Computed values

C24H18N4O6PdS2 (P-1) by r²SCAN+rVV10 -> average volume per atom 11 Å3/atom
C5H6O4S3 (C2/c, No. 15) by r²SCAN+rVV10 -> average volume per atom 11 Å3/atom; vs experiment: volume 11.83 Å³/atom (293 K, diffraction)